DFT results

1. BaSrZrNbO6 [P4mm]: DFT (r2SCAN) incompressibility 173 GPa
2. AlMo2Nb2C3 [P6_3/mmc, no. 194]: DFT-LDA incompressibility 249 GPa
3. In3Cd3Y2 [Pmmm, no. 47]: DFT (PBEsol) incompressibility 67 GPa
4. TiSn4O10 [P-1]: DFT (r2SCAN) incompressibility 212 GPa
5. Nb4SrBaN8 [P-31m, no. 162]: DFT (r2SCAN) incompressibility 88 GPa
6. Cd2MgSe3 [Cmc2_1, no. 36]: r2SCAN+rVV10 incompressibility 53 GPa
7. Be2MgTe3 [Cc, no. 9]: DFT (r2SCAN) incompressibility 50 GPa
8. Zn2CdMg2Se5 [Imm2, no. 44]: DFT (r2SCAN) incompressibility 55 GPa
9. HfTeSe4 [Cmc2_1, no. 36]: r2SCAN+D4 incompressibility 26 GPa
10. Cu3Sc3Sb4 [I-43d, no. 220]: DFT (r2SCAN) incompressibility 87 GPa
11. holmium manganite [Pnma, no. 62]: r2SCAN+U incompressibility 179 GPa
12. MoScGe [Pnma, no. 62]: DFT (r2SCAN) incompressibility 142 GPa
13. Cd3Zn2Se4S [Imm2]: r2SCAN+rVV10 incompressibility 61 GPa
14. Li3NbO4 [I-43m]: DFT (r2SCAN) incompressibility 104 GPa
15. Ba3Sb2O6 [P-1, no. 2]: DFT (r2SCAN) incompressibility 45 GPa
16. Ta3Te2 [I4/mmm]: r2SCAN+D4 incompressibility 63 GPa
17. full-Heusler CrRu2Si: DFT (r2SCAN) incompressibility 273 GPa
18. Fe2La2Ge2N [C2/m, no. 12]: DFT (r2SCAN) incompressibility 84 GPa
19. CdZr3O [Cmcm, no. 63]: DFT (r2SCAN) incompressibility 131 GPa
20. Hf11N12 [P-1, no. 2]: DFT (PBEsol) incompressibility 265 GPa
21. olivine LFP: r2SCAN+rVV10 incompressibility 105 GPa [lab value: bulk modulus = 91.5 GPa (olivine, powder, equation of state)]
22. Ni4Fe3 [I4/mmm, no. 139]: DFT (r2SCAN) incompressibility 195 GPa
23. CePt3B [P4mm]: DFT (r2SCAN) incompressibility 177 GPa [lab value: bulk modulus = 155 GPa (synchrotron powder XRD in a diamond anvil cell with He)]
24. ZrNb2Tc [Immm]: DFT (r2SCAN) incompressibility 177 GPa